DFT results

r2SCAN gives Gd1 In1 Mg1 (space group P-62m) a mean Bader charge (Gd) of 1.33 e, a mean Bader charge (Mg) of 1.33 e and a mean Bader charge (In) of -2.66 e. r2SCAN + SOC gives Mg1 O2 (space group Pa-3) a r2SCAN gap with the coupling of 4.69 eV. Experimentally, Mg1 O2 (Pa-3) has an optical gap of 4.41 eV (nanostructure, UV-Vis absorption). r2SCAN + SOC gives Bi2 Cl8 Te7 (space group P-1) a valence spin splitting of 0.00 meV, a valence spin splitting coefficient α of 0.00 eV Å, a conduction spin splitting of 0.00 meV and a conduction spin splitting coefficient α of 0.00 eV Å. r2SCAN gives Fe1 La3 Sn1 (space group Pm-3m) an interband ε2 (3 eV) of 22 and an interband ε2 (5 eV) of 6.9. r2SCAN gives Ba2RhPd3Sn4 (space group P-4m2) a mean Bader charge (Ba) of 1.29 e, a mean Bader charge (Rh) of -0.78 e, a mean Bader charge (Pd) of -0.84 e and a mean Bader charge (Sn) of 0.18 e. r2SCAN gives P2 Rh2 Sr1 (space group I4/mmm) a mean Bader charge (Sr) of 1.43 e, a mean Bader charge (Rh) of -0.21 e and a mean Bader charge (P) of -0.50 e. r2SCAN predicts that Ba1 F5 Ga1 (space group P212121) has an electron mass (along a) of 0.56 m_e, an electron mass (along c) of 0.60 m_e and an electron mass (along b) of 0.61 m_e. r2SCAN+rVV10 shifted to the HSE06 gap gives Ge1 Mg1 Rb2 Te4 (space group I-42m) a calculated onset above band gap of 0.73 eV, an onset of direct absorption at 10 per μm of 2.58 eV, a direct absorption at 589 nm of 0.42 per μm and an efficiency of an ideal solar cell 0.5 μm thick by direct absorption of 12.3 %. r2SCAN+rVV10 predicts that C8H15N3O3S (space group P-1) has a distance to the next valence band of 0.00 eV. r2SCAN gives Al1 Zn6 (space group P4/nbm) an interband ε2 (3 eV) of 5.2 and an interband ε2 (5 eV) of 1.3. r2SCAN predicts that Al2 Y3 Zn1 (space group P4/mmm) has a unscreened plasma energy of free electrons of 3.33 eV, a least unscreened plasma energy over polarisations of 2.86 eV, a lowest plasmon of 13.30 eV, a sunlight absorbed by an opaque piece of 44 %, a daylight through a 10 nm film of 17 % and a width of hyperbolic range of 0.00 eV. r2SCAN predicts that Cr1 Fe1 Mn2 N1 (space group P4/mmm) has an absorption of a small sphere in water (400 to 700 nm) of 15 μm²/μm³ and an absorption of a small sphere in water (700 to 1350 nm) of 6.7 μm²/μm³. r2SCAN gives Sc6BTe5 (space group C2/m) a log moment slope with log volume of 2.77 and a hydrostatic bulk modulus of 59.8 GPa. r2SCAN shifted to the HSE06 gap + SOC predicts that F6 I1 Tl1 (space group R-3m) has a refractive index at 589 nm (across c) of 1.84 and a refractive index at 589 nm (along c) of 1.83. r2SCAN gives B8 Ta3 V1 (space group P6/mmm) a unscreened plasma energy of free electrons of 6.74 eV, a least unscreened plasma energy over polarisations of 6.30 eV, a plasmonic quality −ε1/ε2 at 633 nm of 0.90, a sunlight absorbed by an opaque piece of 25 %, a daylight through a 10 nm film of 25 % and a width of hyperbolic range of 0.00 eV. r2SCAN predicts that Ge1 Ni2 (space group Pmmn) has a field gradient Vzz (Ge) of 12.5 ×10²¹ V/m², a field gradient's asymmetry (Ge) of 0.27, a quadrupole coupling size (Ge) of 59.2 MHz and a highest NQR line (Ge) of 9.81 MHz.